Formula, Symmetry, System, Method, Remark, Result, measured
cubic Cs₂HfF₆, "Fm3̄m, cubic", -, SevenNet-0 (machine-learned potential), -, bulk modulus B_0 13 GPa, -
monoclinic C₄H₄FN₃O, "P2₁/c, monoclinic", -, DD-r2SCANH, -, calculated minimum direct band gap 6.419 eV, -
Sr2CaNSb, Imma, -, SevenNet-0+D3(BJ) (machine-learned potential), -, highest Γ-point phonon frequency of the simulation cell 352.8 cm-1, -
hexagonal ordered Cu₅Al₀.₅In₀.₅, "P6̄2m, hexagonal", under biaxial strain of +1% in the (0001) plane, PBEsol, -, DOS within ~0.4 eV of E_F 0.286 states/eV per atom; energy difference ΔE with respect to the unstrained lattice 1.888 meV/atom; mean in-plane stress (negative in compression) 2.668 GPa, -
cubic Pb₃HgS₄, "P4̄3m, cubic", -, optB88-vdW, doubtful: the cell is unstable against strain in DFT, elastic tensor component C11 42.58 GPa; elastic tensor component C12 40.35 GPa; elastic tensor component C44 -15.34 GPa, -
rhombohedral Bi₂Se₃, "R3̄m, rhombohedral", "uniaxial ε_[112̄0] = +1%, ε_⊥ = 0", r2SCAN+D3(BJ), -, energy difference ΔE with respect to the unstrained lattice 0.727 meV/atom; uniaxial stress (tension positive) 0.845 GPa, -
trigonal W₂CoPt₂Si₄, "P3m1, trigonal", -, SOGGA11, -, E_form -0.06 eV atom⁻¹, -
cubic Cs₂NaTiCl₆, "Fm3̄m, cubic", at 1.5 GPa, SOGGA11, "doubtful: the average over energy may be far from the value at the Fermi level itself, and can even change the other way", DOS within ~0.2 eV of E_F 0.823 states/eV per atom, -
tetragonal CoPt₃, "P4/nmm, tetragonal", -, EAM (force field), -, lowest optical-branch frequency at the BZ center (negative for an imaginary mode) 44.14 cm-1, -
tetragonal CoGaAl, "P4₂/mmc, tetragonal", +3% strain applied along the [001] axis, PBEsol, -, DOS within ~0.2 eV of E_F 0.536 states/eV per atom; energy difference ΔE with respect to the unstrained lattice 10.98 meV/atom; uniaxial stress (tension positive) 7.810 GPa, -
LaMnPdSb2, P4/nmm, -, vdW-DF2, -, DOS within ~0.2 eV of E_F 0.601 states/eV per atom; spin polarization near the Fermi level -32.03 %; largest on-site spin moment 3.487 Bohr magnetons, -
tetragonal HfTiIr₂Co₂Ga₂, "P4̄m2, tetragonal", -, HSE06, -, net magnetization 0.25 μB per atom, -
hexagonal YPd₂Al₃, "P6/mmm, hexagonal", -, r²SCAN, -, V/N 17.4 Å³ per atom, -
monoclinic AgCu₄NiAl₂, "Pm, monoclinic", -, PET-OMat-S (machine-learned potential), -, E_form -0.17 eV atom⁻¹, -
Ta3CrAl2C2, P3m1, -, LDA, -, DOS within ~0.2 eV of E_F 0.393 states/eV per atom, -
monoclinic Fe₂Mn₃Pd₄, "C2/m, monoclinic", -, PET-OMat-S (machine-learned potential), not the ground state, lowest optical-branch frequency at the BZ center (negative for an imaginary mode) 63.42 cm-1, -
tetragonal ordered Ga₀.₂Al₀.₈N, "I4̄, tetragonal", +2% strain applied along the [110] axis, HSE06, -, calculated bandgap 4.48 eV, -
W3MoO12, I4mm, at 3 GPa, r²SCAN, doubtful, m_h* (harmonic average over directions) 1.601 m0, -
orthorhombic HfZr₂TiO₈, "C222, orthorhombic", "+3% (010) biaxial strain, out-of-plane dimension fixed", MACE-MPA-0 (machine-learned potential), -, energy difference ΔE with respect to the unstrained lattice 28.02 meV/atom; mean in-plane stress (negative in compression) 10.00 GPa, -
F, R-3m, -, rVV10, doubtful: two programs disagree under rVV10, V/N 14.2 Å³ per atom, -
rhombohedral GaS, "R3̄m, rhombohedral", -1.2% strain applied along the [112̄0] axis, rev-vdW-DF2, -, V/N 21.7 Å³ per atom, unstrained GaS (P63/mmc): volume 21.57 Å³/atom (diffraction)
Gd2CN2O2, P-3m1, "+1.5% biaxial strain in the (0001) plane, other dimensions held", PBEsol+SOC, -, net magnetization 1.99 μB per atom, -
Ag2ZnGeS2Se2, Fmm2, -, SevenNet-l3i5 (machine-learned potential), -, arithmetic mean of the Voigt and Reuss shear moduli 14.52 GPa; Hill Young's modulus E_H 39.74 GPa; Hill-averaged Poisson ratio 0.369; polycrystalline longitudinal elastic wave velocity v_l 3.734 km s⁻¹; polycrystalline transverse sound velocity 1.703 km s⁻¹; Debye characteristic temperature from elastic data 198.5 K, -
tetragonal Be₄CdTe₅, "I4̄m2, tetragonal", -, PBEsol, -, m_h* (harmonic average over directions) 0.312 m0; arithmetic mean of the Voigt and Reuss shear moduli 31.32 GPa; Hill Young's modulus E_H 79.17 GPa; elastic tensor component C11 102.7 GPa; elastic tensor component C12 21.52 GPa, -
monoclinic MgZn₃Hf₄N₈, "C2, monoclinic", -, TM, -, calculated minimum direct band gap 2.418 eV, -
tetragonal Y₂ScInN₄, "I4̄m2, tetragonal", -, PET-MAD-S 1.6 (machine-learned potential), -, lowest optical-branch frequency at the BZ center (negative for an imaginary mode) 98.61 cm-1, -
tetragonal Rb₂MnI₄, "I4/mmm, tetragonal", -, MACE-MPA-0 (machine-learned potential), not the ground state, elastic tensor component C44 6.66 GPa; Hill-averaged Poisson ratio 0.271; polycrystalline longitudinal elastic wave velocity v_l 2.570 km s⁻¹; polycrystalline transverse sound velocity 1.440 km s⁻¹; Debye characteristic temperature from elastic data 134.1 K, -
orthorhombic Bi₂MoO₆, "Aea2, orthorhombic", -, PBEsol, -, calculated bandgap 1.92 eV, "Bi2MoO6 (γ, Pca21): optical gap 2.84 eV (powder, direct-gap Kubelka-Munk plot, 16 nm crystallites, diffuse reflectance)"
monoclinic ordered NbTe₁.₇₅Se₀.₂₅, "Cm, monoclinic", -, rev-vdW-DF2, -, DOS within ~0.4 eV of E_F 0.800 states/eV per atom, -
HfCl2, Fmm2, -, PET-OMAD-S+D3(BJ) (machine-learned potential), -, V/N 19.7 Å³ per atom, -
cubic Rh₃GaC, "Pm3̄m, cubic", -, MACE-MPA-0 (machine-learned potential), -, E_form -0.10 eV atom⁻¹, -
monoclinic CI₃F₃Ge, "C2/m, monoclinic", -, HSE06+D3(BJ), -, calculated bandgap 2.63 eV, -